Simulation summary

- Co3Ni3Pt (space group #160), +2% [0001] uniaxial strain: PBE density of states within about 0.2 eV of the Fermi level 1.239 states/eV per atom, spin polarisation near the Fermi level -72.89 %, largest spin moment on one atom 1.771 μB
- ScI3O9 (space group P63): r²SCAN (remark: doubtful: this method may have relaxed the cell to another structure than the given one) lowest optical phonon at the zone centre (negative if imaginary) 42.29 cm⁻¹, mean electronic relative permittivity 3.628
- O6SnSr2Ti (space group #25): PBEsol volume 13 Å³/atom
- BaO3Zr (space group #99), external pressure of 8 GPa: PBEsol (remark: doubtful; without LO-TO splitting) highest zone-center phonon frequency 561 cm-1; vs measured: BaO3Zr (cubic perovskite, Pm-3m) at ambient pressure: highest zone-centre phonon = 516 cm⁻¹ (single crystal, infrared reflectivity with Kramers-Kronig analysis)
- S4SnW (space group #187), constrained to the WSnSe4 lattice: rev-vdW-DF2 calculated band gap 0.0 eV
- Ge2LuMn6Sn4 (space group #191): optB86b-vdW (remark: doubtful: it includes the strain energy of another functional's geometry) formation energy -0.2 eV/atom
- ordered Zr0.5Ti0.5S1.5Se0.5 (space group #156), sheared by +3.6% between the [1-100] and [0001] axes: r2SCAN+D3(BJ) energy relative to the unstrained cell 1.154 meV/atom, shear stress 0.484 GPa
- Pb2ZrSnO6 (space group Cm): MACE-MPA-0 (machine-learned potential) volume 15 Å³/atom